| Crystal | Symmetry | System | expt. | Theory | Remark | Result |
|---|---|---|---|---|---|---|
| ScYN2 | P4/mmm | - | - | DFT (LDA) | - | atomic volume 12.5 Å³/atom |
| TaWS<sub>2</sub>Se<sub>2</sub> | P3m1, No. 156 | external pressure of 4 GPa | - | PBE+D3(BJ) | - | atomic volume 18.2 Å³/atom |
| TlGa<sub>2</sub>Sb<sub>3</sub> | I-4m2, No. 119 | - | - | PET-OMat-S (machine-learned potential) | - | arithmetic mean of the Voigt and Reuss shear moduli 19.79 GPa; Young's modulus (Voigt–Reuss–Hill average) 50.53 GPa; elastic stiffness coefficient c<sub>11</sub> 66.89 GPa; elastic stiffness coefficient c<sub>12</sub> 17.04 GPa; elastic stiffness coefficient c<sub>13</sub> 29.57 GPa; elastic stiffness coefficient c<sub>33</sub> 53.43 GPa |
| Fe<sub>4</sub>Co<sub>3</sub>Ni | I4/mmm, No. 139 | - | - | DFT-PBE | - | a-axis lattice constant 4.035 Å; c-axis lattice parameter 11.33 Å; density ρ 8.257 g/cm^3; average nearest-neighbor distance 2.459 Å; shortest center-to-vertex distance in the Co coordination polyhedron 2.455 Å; distance from Co to its farthest first-shell neighbor 2.471 Å |
| WVO<sub>4</sub> | P2<sub>1</sub>/c, No. 14 | ferromagnetic (001) planes stacked antiferromagnetically | - | vdW-DF-cx | - | N(E) within ~0.4 eV of E<sub>F</sub> 0.544 states/eV per atom; maximum atom-resolved spin moment 0.765 Bohr magnetons; energy difference E − E<sub>FM</sub> (reference initialized as FM) 10.42 meV per V atom |
| SiTeO<sub>4</sub> | Cmmm, No. 65 | - | - | MACE-MPA-0+D3(BJ) (machine-learned potential) | without LO-TO splitting | highest Γ-point phonon frequency 767 cm⁻¹ |
| GaB<sub>4</sub>N<sub>3</sub>Sb<sub>2</sub> | R3m, No. 160 | - | - | DFT-PBE | - | N(E) within ~0.2 eV of E<sub>F</sub> 0.206 states/eV per atom |
| Hf2ZrSe6 | P-3m1 | - | - | PBE+D3(BJ) | - | a-axis lattice constant 3.722 Å; c-axis lattice parameter 18.20 Å; density ρ 7.013 g/cm^3; average nearest-neighbor distance 2.673 Å; shortest center-to-vertex distance in the Zr coordination polyhedron 2.682 Å; distance from Zr to its farthest first-shell neighbor 2.682 Å |
| VSe<sub>2</sub> (vanadium diselenide) | - | two-dimensional (2D) nanosheet, at the lattice parameters of VS<sub>2</sub> | - | LDA (VWN) | doubtful | N(E) within ~0.2 eV of E<sub>F</sub> 0.691 states/eV per atom; degree of spin polarisation around E<sub>F</sub> 4.36 % |
| AuHgSn<sub>8</sub> | C222, No. 21 | - | - | DFT-PBE | - | a-axis lattice constant 6.750 Å; cell length b 12.03 Å; c-axis lattice parameter 6.721 Å; density ρ 8.200 g/cm^3; average nearest-neighbor distance 2.931 Å |
| orthorhombic silicon disulfide | - | - | volume 24.65 Å³/atom (diffraction) | rVV10 | - | atomic volume 24.4 Å³/atom |
| ScPb<sub>2</sub>NbO<sub>6</sub> | Pmm2, No. 25 | - | - | DFT-r2SCAN | - | atomic volume 13.9 Å³/atom |
| ordered Ga<sub>0.75</sub>Al<sub>0.25</sub>Sb | P-4m2, No. 115 | - | - | RPBE | - | calculated smallest valence-to-conduction band gap at the same k-point 0.454 eV |
| LiNbO<sub>2</sub> (lithium niobite) | P-6m2, No. 187 | - | - | DFT-PBE | - | N(E) within ~0.4 eV of E<sub>F</sub> 0.453 states/eV per atom |
| Ag<sub>2</sub>PbHfO<sub>4</sub> | P-3m1, No. 164 | - | - | MACE-MPA-0 (machine-learned potential) | - | arithmetic mean of the Voigt and Reuss shear moduli 16.90 GPa; Young's modulus (Voigt–Reuss–Hill average) 47.93 GPa; elastic stiffness coefficient c<sub>11</sub> 140.3 GPa; elastic stiffness coefficient c<sub>12</sub> 64.25 GPa; elastic stiffness coefficient c<sub>13</sub> 77.70 GPa; elastic stiffness coefficient c<sub>33</sub> 169.1 GPa |
| Sb<sub>2</sub>Te<sub>3</sub> (antimony telluride) | - | two-dimensional (2D) nanosheet, biaxially strained in plane by -2% | - | PBE+D4 | without LO-TO splitting | highest Γ-point phonon frequency 187 cm⁻¹ |
| InScAlN<sub>3</sub> | P2<sub>1</sub>, No. 4 | - | - | PET-OMat-S+D3(BJ) (machine-learned potential) | - | E<sub>f</sub> -1.11 eV atom⁻¹ |
| B2NP | P-6m2 | - | - | DFT (LDA) | - | softest optical mode frequency at q = 0 (negative if unstable) -223.1 cm⁻¹ |
| Cs<sub>3</sub>BiSbBr<sub>9</sub> | P3m1, No. 156 | - | - | DFT-PBE | - | a-axis lattice constant 8.184 Å; c-axis lattice parameter 10.02 Å; density ρ 4.138 g/cm^3; average nearest-neighbor distance 3.063 Å |
| CuBi | R-3m | on the lattice of CuIn | - | PBE+SOC | - | N(E) within ~0.2 eV of E<sub>F</sub> 0.318 states/eV per atom; mean magnitude of the group velocity on the Fermi surface 12.54 10⁵ m/s |
| HgIn<sub>2</sub>Se<sub>4</sub> (mercury indium selenide) | Aem2, No. 39 | - | - | DFT-PBEsol | - | E<sub>f</sub> -0.42 eV atom⁻¹ |
| tetragonal rutile tin dioxide | - | - | - | DFT (LDA) | - | softest optical mode frequency at q = 0 (negative if unstable) 58.10 cm⁻¹ |
| AlB<sub>3</sub>P<sub>4</sub> | P-43m, No. 215 | uniaxially strained by +1% along [111] | - | DFT-r2SCAN | - | calculated VBM–CBM gap 1.04 eV |
| ZrTiInC | P-6m2, No. 187 | - | - | rev-vdW-DF2 | doubtful: it includes the strain energy of another functional's geometry | E<sub>f</sub> -0.73 eV atom⁻¹ |
| Mg<sub>2</sub>AsI | R3m, No. 160 | (0001) in-plane biaxial strain of +3% | - | DFT (LDA) | - | softest optical mode frequency at q = 0 (negative if unstable) 40.17 cm⁻¹ |
| KCdSb | P4/nmm | - | - | PET-OMAD-S (machine-learned potential) | - | arithmetic mean of the Voigt and Reuss shear moduli 12.80 GPa; Young's modulus (Voigt–Reuss–Hill average) 32.34 GPa; elastic stiffness coefficient c<sub>11</sub> 49.37 GPa; elastic stiffness coefficient c<sub>12</sub> 10.37 GPa; elastic stiffness coefficient c<sub>13</sub> 13.33 GPa; elastic stiffness coefficient c<sub>33</sub> 34.38 GPa |
| Mg<sub>3</sub>Zn<sub>2</sub>CdO<sub>6</sub> | Pm, No. 6 | uniaxially strained by -2.4% along [010] | - | DFT-r2SCAN | - | distance from Mg to its farthest first-shell neighbor 2.000 Å; ⟨ε<sub>⊥</sub>⟩ 0.816 % |
| NiCuAl<sub>2</sub> | P4/mmm, No. 123 | - | - | DFT-PBEsol | doubtful: it includes the strain energy of another functional's geometry | E<sub>f</sub> -0.46 eV atom⁻¹ |
| CuInP2Se6 | - | sheet, +2% uniaxial strain along a shortest lattice vector, other dimensions held | - | DFT-PBEsol | doubtful | hole effective mass (harmonic mean over directions) 0.538 m_0 |
| CuAlTe<sub>2</sub> (copper aluminum ditelluride) | Amm2, No. 38 | - | - | PBE+D3 | - | E<sub>f</sub> -0.07 eV atom⁻¹ |
| SrCoCO<sub>2</sub> | P4/mmm, No. 123 | - | - | DFT-PBEsol | - | net magnetic moment μ 0.15 μB/atom |
| ZrTi2Si2Ge | Cmmm | +1.5% uniaxial strain along [100] | - | DFT-PBE | - | a-axis lattice constant 3.815 Å; cell length b 4.555 Å; c-axis lattice parameter 11.33 Å; density ρ 5.327 g/cm^3; average nearest-neighbor distance 2.640 Å; shortest center-to-vertex distance in the Si coordination polyhedron 2.596 Å |